formula	symmetry	case	functional	result	observed
Ba2MnNbO6	I4/mmm, #139	-	r²SCAN+U+rVV10	calculated least direct gap 1.27 eV	-
Li3AuS2	Ibam	-	HSE06 hybrid DFT	calculated least direct gap 2.74 eV	-
KLaO2	Fd-3m, #227	-	HSE06 hybrid DFT	calculated least direct gap 4.75 eV	-
CsFeHfTe4	Cm, #8	-	HSE06 hybrid DFT	calculated least direct gap 1.07 eV	-
CaUTiO6	P4/nmm, #129	spin-unpolarized	r²SCAN+U	calculated least direct gap 2.26 eV	-
MnSnO4	P2/c	-	r²SCAN+rVV10	calculated least direct gap 2.02 eV	-
BaPb2Cl6	P-31m	-	HSEsol	calculated least direct gap 4.43 eV; calculated band gap with spin-orbit coupling 3.83 eV; density 4.15 g/cm³; energy above competing phases 62 meV/atom	-
Hg3S2Cl2	F222	-	HSE06 hybrid DFT	calculated least direct gap 3.54 eV	Hg3S2Cl2 (Pm-3n): band gap = 2.56 eV (powder, 295 K, diffuse reflectance)